DFT results

CaCu$_2$As$_2$ [P$\bar{3}$m1]; BEEF-vdW; mean density of states in a window of roughly ±0.2 eV centred on E$_F$ 0.663 states/eV per atom
Ba2ScRuO6 [Fm-3m]; DFT-LDA (remark: not the ground state); mean density of states in a window of roughly ±0.2 eV centred on E$_F$ 0.503 states/eV per atom; spin polarization around the Fermi energy 25.37 %; largest on-site spin moment 1.154 Bohr magnetons [lab value: ordered moment 2.04 μB (for Ru, 3 K, neutron powder diffraction)]
CoPdAgIn [Pmmm]; r2SCAN+SOC; mean density of states in a window of roughly ±0.2 eV centred on E$_F$ 0.379 states/eV per atom; largest on-site spin moment 1.898 Bohr magnetons; maximum absolute local orbital moment 0.066 Bohr magnetons
ordered Ba$_{0.5}$Sr$_{0.5}$PtGa [P$\bar{3}$m1]; DFT (PBEsol); mean density of states in a window of roughly ±0.2 eV centred on E$_F$ 0.531 states/eV per atom; Hill shear modulus 17.44 GPa; E$_{Hill}$ 48.09 GPa; stiffness matrix element C11 119.7 GPa; stiffness matrix element C12 87.02 GPa; stiffness matrix element C13 43.13 GPa
C15 NbCr2 [Fd-3m], +2.4% uniaxial strain along [110], other dimensions held; TASK; mean density of states in a window of roughly ±0.2 eV centred on E$_F$ 0.949 states/eV per atom
V2O [P-3m1], on the lattice of Ti2O; LDA (VWN); mean density of states in a window of roughly ±0.2 eV centred on E$_F$ 1.402 states/eV per atom; Fermi velocity averaged over the Fermi surface 2.680 10⁵ m/s
ZnPt$_2$In [Pmm2]; DFT (PBEsol); mean density of states in a window of roughly ±0.2 eV centred on E$_F$ 0.268 states/eV per atom; Fermi velocity averaged over the Fermi surface 10.69 10⁵ m/s
LiCuZn$_2$ [P6$_3$/mmc]; DFT-LDA; mean density of states in a window of roughly ±0.2 eV centred on E$_F$ 0.400 states/eV per atom
D022 TaPt$_3$ [I4/mmm], on the lattice of VPt3; HSE06 hybrid DFT; mean density of states in a window of roughly ±0.2 eV centred on E$_F$ 0.260 states/eV per atom; Fermi velocity averaged over the Fermi surface 7.329 10⁵ m/s
Pt2FeCr [I-4m2, #119]; DFT (PBEsol); mean density of states in a window of roughly ±0.2 eV centred on E$_F$ 0.885 states/eV per atom; Fermi velocity averaged over the Fermi surface 2.850 10⁵ m/s; spin polarization around the Fermi energy -63.79 %; Hill shear modulus 112.1 GPa; E$_{Hill}$ 287.3 GPa; stiffness matrix element C11 319.4 GPa
SrMgIn$_4$Pd$_2$ [Immm]; r2SCAN meta-GGA; mean density of states in a window of roughly ±0.2 eV centred on E$_F$ 0.376 states/eV per atom
CoNi$_8$ [I4/mmm]; DFT (PBEsol); mean density of states in a window of roughly ±0.2 eV centred on E$_F$ 1.360 states/eV per atom; spin polarization around the Fermi energy -75.64 %; Hill shear modulus 114.4 GPa; E$_{Hill}$ 295.1 GPa; stiffness matrix element C11 414.5 GPa; stiffness matrix element C12 98.75 GPa
Sn2PbSi [P3m1], on the lattice of Sn2GeSi; DFT-LDA; mean density of states in a window of roughly ±0.2 eV centred on E$_F$ 0.172 states/eV per atom
PdCu4Sb [F-43m], +1.12% shear strain between [001] and [110]; r2SCAN meta-GGA; mean density of states in a window of roughly ±0.2 eV centred on E$_F$ 0.384 states/eV per atom; energy difference ΔE with respect to the unstrained lattice 0.232 meV per atom; shear stress 0.497 GPa
La$_2$Ir$_2$Ni [Immm]; TM; mean density of states in a window of roughly ±0.2 eV centred on E$_F$ 0.513 states/eV per atom
MnPtCu2 [I4/mmm]; HISS; mean density of states in a window of roughly ±0.2 eV centred on E$_F$ 0.246 states/eV per atom; spin polarization around the Fermi energy -22.97 %; largest on-site spin moment 4.472 Bohr magnetons